DFT results

Crystal, Space group, Case, Functional, Remark, Result, measured
Zr₃S₃Se₂Te, "Cm, #8", -, OFR2, doubtful: the gap is so narrow that the bands may be crossed or inverted, calculated lowest direct band-gap energy E_dir 0.364 eV, -
InGa3N4, Amm2, +2% biaxial strain in the (001) plane, DD-r2SCANH, -, calculated lowest direct band-gap energy E_dir 1.968 eV, "In0.25Ga0.75N (alloy, wurtzite, P63mc): band gap = 2.71 eV (film, spectroscopic ellipsometry)"
SiSn, "P6₃mc, #186", -, LAK, -, calculated lowest direct band-gap energy E_dir 0.730 eV, -
cubic trisodium antimonide, -, (001) in-plane biaxial strain of +0.75%, rMGGAC, -, calculated lowest direct band-gap energy E_dir 1.905 eV, "unstrained Na3Sb (α, P63/mmc): band gap = 1.1 eV"
BaCu₂S₂, "I4₁/amd, #141", -, DD-r2SCANH, -, calculated lowest direct band-gap energy E_dir 3.137 eV, "BaCu2S2 (α, Pnma): band gap = 2.3 eV"
SrTeF₆, "C2/m, #12", -, hybrid DFT (HSE06), -, calculated lowest direct band-gap energy E_dir 5.681 eV; shear modulus (VRH average) 15.63 GPa; modulus of elasticity (Hill average) 39.25 GPa; polycrystalline Poisson's ratio ν (Hill average) 0.256; polycrystalline longitudinal sound velocity 3.972 km/s; polycrystalline shear wave velocity 2.276 km/s, -
CaMg2Sb2, P-3m1, +2% biaxial strain in the (0001) plane, WC, -, calculated lowest direct band-gap energy E_dir 0.995 eV, -
GaAl₃N₄, "P4̄m2, #115", -, GW (G0W0@HSE06), -, calculated lowest direct band-gap energy E_dir 5.038 eV, "Al0.75Ga0.25N (alloy, wurtzite, P63mc): band gap = 5.25 eV (film, 300 K, deep-UV photoluminescence)"
Al₂NP, "P3m1, #156", (0001) in-plane biaxial strain of +1%, DFT (r2SCAN), -, calculated lowest direct band-gap energy E_dir 0.350 eV, -
Ga₃Al₂As₅, "I4̄m2, #119", -, DSH, -, calculated lowest direct band-gap energy E_dir 2.008 eV, "Al0.40Ga0.60As (alloy, F-43m): band gap = 1.92 eV (film, 296 K, band-edge photoluminescence peak energy, composition by AES)"
half-Heusler LuNiSb, "F4̄3m, #216", at 4 gigapascals, DFT (PBEsol), -, calculated lowest direct band-gap energy E_dir 1.303 eV, -
vacancy-ordered double perovskite rubidium hexabromostannate(IV), -, "+2.25% biaxial strain in (001), no Poisson relaxation", DFT (r2SCAN), -, calculated lowest direct band-gap energy E_dir 1.751 eV, -
perovskite lanthanum lutetium oxide, -, "uniaxial ε_[100] = +2%, ε⊥ = 0", r2SCAN+SOC, -, calculated lowest direct band-gap energy E_dir 4.460 eV, "unstrained LaLuO3 (perovskite, Pnma): optical gap = 5.6 eV"
Ga₅PAs₂Sb₂, "Imm2, #44", -, hybrid DFT (HSE06), -, calculated lowest direct band-gap energy E_dir 0.927 eV; hole effective mass mh* harmonically averaged over directions 0.127 m_e, -
CsCa₄As₃, "P4/mmm, #123", -, hybrid DFT (HSE06), -, calculated lowest direct band-gap energy E_dir 1.413 eV, -
Mg₃VO₄, "P2/c, #13", (100) in-plane biaxial strain of -1.2%, DFT (PBEsol), -, calculated lowest direct band-gap energy E_dir 1.282 eV, -
GaAl₅N₆, "P3m1, #156", -, hybrid DFT (HSE06), -, calculated lowest direct band-gap energy E_dir 4.600 eV, -
BaSrPb₄Te₆, "C2/m, #12", uniaxially strained by -3.6% along [010], MN15-L, -, calculated lowest direct band-gap energy E_dir 1.613 eV, -
InGa₂Al₂As₅, "I4̄m2, #119", -, mBJ, -, calculated lowest direct band-gap energy E_dir 1.521 eV, -
LaBN₂, "R3̄m, #166", (101̄0) in-plane biaxial strain of -2.25%, hybrid DFT (HSE06), -, calculated lowest direct band-gap energy E_dir 4.290 eV, -
orthorhombic tin(II) selenide, "Pnma, #62", uniaxially strained by +0.8% along [100], rVV10, -, calculated lowest direct band-gap energy E_dir 0.790 eV, "unstrained SnSe (orthorhombic (GeS-type, Pnma)): smallest direct gap = 1.07 eV (single crystal, 20 K, photoreflectance)"
CsRbPdCl₄, "Pmmm, #47", -, r2SCAN+SOC, -, calculated lowest direct band-gap energy E_dir 1.861 eV, -
LiNbRhIn, "F4̄3m, #216", -, WC, -, calculated lowest direct band-gap energy E_dir 0.985 eV, -
Al₃PAsSb, "C222₁, #20", at 4.5 gigapascals, DD-RSH-CAM, -, calculated lowest direct band-gap energy E_dir 1.751 eV, -
Sn₂Ge₂Se₃Te, "Pm, #6", -, hybrid DFT (HSE06), -, calculated lowest direct band-gap energy E_dir 0.988 eV, -
WSTe, "R3m, #160", -, HSE06@PBE, -, calculated lowest direct band-gap energy E_dir 2.014 eV, -
BeCd₃TeS₃, "R3m, #160", -, GAM, -, calculated lowest direct band-gap energy E_dir 1.269 eV, -
zinc-blende strontium monotelluride, -, -, r2SCANh, -, calculated lowest direct band-gap energy E_dir 3.824 eV, SrTe (Fm-3m): smallest direct gap = 3.6 eV (optical spectroscopy)
ThO2, Fm-3m, -, SCAN, -, calculated lowest direct band-gap energy E_dir 4.957 eV, band gap = 5.5 eV (approximate)
BeSnAs₂, "I4̄2d, #122", cell parameters taken from BeSnP₂, SCAN+rVV10, -, calculated lowest direct band-gap energy E_dir 0.824 eV, -
InGaS2Se, Cm, +1.5% biaxial strain in the (001) plane, DFT (PBEsol), -, calculated lowest direct band-gap energy E_dir 0.390 eV, -
As2O3, P31c, at 2.5 GPa, DFT (LDA), -, calculated lowest direct band-gap energy E_dir 2.688 eV, "As2O3 (monoclinic, P21/c) at ambient pressure: band gap = 4.0 eV"